[PET-OMat-S (machine-learned potential)] tetragonal LiCoBa2N [P4/mmm]: lowest optical phonon at the zone centre (negative if imaginary) = 48.68 cm⁻¹
[DFT-HSE06] hexagonal MoNb2S4Se2 [P-6m2]: computed band gap = 0.00 eV
[DFT-PBEsol] ZnTe [F-43m], +2.4% shear strain between [110] and [001]: hole mass (harmonic mean over directions) = 0.195 m_e, energy relative to the unstrained cell = 1.613 meV/atom, shear stress = 0.775 GPa; vs experimental value: unstrained ZnTe (F-43m): hole mass 0.6 m_e (300 K)
[DFT-r2SCAN] tetragonal AsSO [I4/mmm]: energy of formation = -0.36 eV/atom
[mBEEF] YRh2Al2 [I4/mmm]: energy of formation = -1.01 eV/atom
[r2SCAN+rVV10] monoclinic Pt2SnHfS8 [P2/m], biaxially strained by -2% in the (001) plane: longest distance from Hf to its first shell of neighbours = 2.551 Å, strain normal to the (001) plane = 2.152 %
[DFT-r2SCAN] orthorhombic Au2RbPSe4 [I222], biaxially strained by +2.25% in the (001) plane: computed smallest direct gap = 1.509 eV
[DFT-r2SCAN] LiO [P63/mmc], started as wurtzite: density of states within about 0.2 eV of the Fermi level = 1.127 states/eV per atom, energy relative to the P63/mmc structure = 625.0 meV/atom
[DFT-r2SCAN] CoPtF6 [R-3]: computed band gap = 1.24 eV
[rVV10] monoclinic C9H9ClO3 [P2_1], at 1 GPa (remark: without LO-TO splitting): top optical phonon = 3155 cm-1
[HSE06+BSE] TeSe3O8 [Pm], +2% uniaxial strain along [010]: binding energy of the lowest direct exciton = 0.745 eV, energy of the lowest bright exciton = 4.131 eV, onset of strong absorption (10 per μm) = 4.027 eV, reflectance at 589 nm = 15.38 %, refractive index at 589 nm = 2.290
[PBEsol+DMFT] tetragonal Ti2FeSi2 [P4/mbm], biaxially strained by +1.5% in the (100) plane: computed band gap = 0.00 eV
[PET-MAD-S 1.6+D3(BJ) (machine-learned potential)] AgCd2GaS4 [I-42m]: energy of formation = -0.78 eV/atom
[MACE-MPA-0 (machine-learned potential)] tetragonal Ru5MoSi4 [P4/mmm]: elastic constant C44 = 109.2 GPa, Poisson's ratio (Hill average) = 0.314, longitudinal speed of sound in a polycrystal = 7.274 km/s, transverse speed of sound in a polycrystal = 3.785 km/s, elastic Debye temperature = 535.6 K
[PET-MAD-S 1.6 (machine-learned potential)] orthorhombic Li2MgSiS4 [Aem2]: transverse speed of sound in a polycrystal = 2.887 km/s, elastic Debye temperature = 350.7 K
[HLE17] Sn2Cd2S3Te [P4mm]: density of states within about 0.2 eV of the Fermi level = 0.044 states/eV per atom
[SOGGA11] orthorhombic InAu2Sm2 [Cmmm]: density of states within about 0.2 eV of the Fermi level = 3.469 states/eV per atom, spin polarisation near the Fermi level = 84.65 %, largest spin moment on one atom = 5.392 μB
[DFT-r2SCAN] orthorhombic Ni4PtCoW6 [Amm2], biaxially strained by -1.5% in the (100) plane: longest distance from Pt to its first shell of neighbours = 2.755 Å, strain normal to the (100) plane = 0.883 %
[r2SCAN+rVV10] TiVInC [P63mc]: volume = 14.0 Å³/atom
[DFT (LDA)] TiMoRu2 [P4/mmm], +1.6% biaxial strain in the (100) plane (remark: doubtful: the average over energy may be far from the value at the Fermi level itself, and can even change the other way): density of states within about 0.2 eV of the Fermi level = 0.796 states/eV per atom
[DFT-r2SCAN] Sr2RuMnO6 [P4/mbm]: density = 6.037 g/cm³, mean distance to the nearest neighbour = 2.085 Å, lattice constant a = 5.458 Å, lattice constant c = 7.891 Å
[DFT (LDA)] V3Se2Te4 [P-6m2]: net moment = 0.26 μB/atom
[r2SCAN+D3(BJ)] PtTa2S4Se2 [C2/m], at 6 GPa: density of states within about 0.2 eV of the Fermi level = 0.144 states/eV per atom
[DFT-HSE06] Sc2Se3 [Fddd], -1% biaxial strain in the (001) plane: computed band gap = 1.38 eV; vs experimental value: unstrained Sc2Se3 (Fddd): band gap 2.13 eV
[DFT-HSE06] rhombohedral Y2C3N6 [R-3c], biaxially strained by +2.4% in the (0001) plane: strain normal to the (0001) plane = -1.258 %
[DFT-r2SCAN] tetragonal CuNpPO [P4/nmm]: volume = 14.7 Å³/atom; vs experimental value: volume 14.57 Å³/atom (100 K, diffraction)
[DFT-PBEsol] trigonal Pb2Cd2SSe3 [P3m1] (remark: without LO-TO splitting): top optical phonon = 218 cm-1
[DFT-PBEsol] trigonal Al2Fe9Si [P-3m1]: net moment = 1.66 μB/atom
[DFT-HSE06] Sr2HfTiO6 [P4/mmm], at 10 GPa: volume = 12.3 Å³/atom
[DFT-HSE06] CrPt2Cd [P4/mmm], -1.2% uniaxial strain along [110]: computed band gap = 0.00 eV
[DFT-HSE06] HfZrSi4C6 [Cm], +2% biaxial strain in the (001) plane: computed band gap = 1.24 eV
[DFT-r2SCAN] tetragonal Ga2WOF5 [I4mm]: energy of formation = -2.05 eV/atom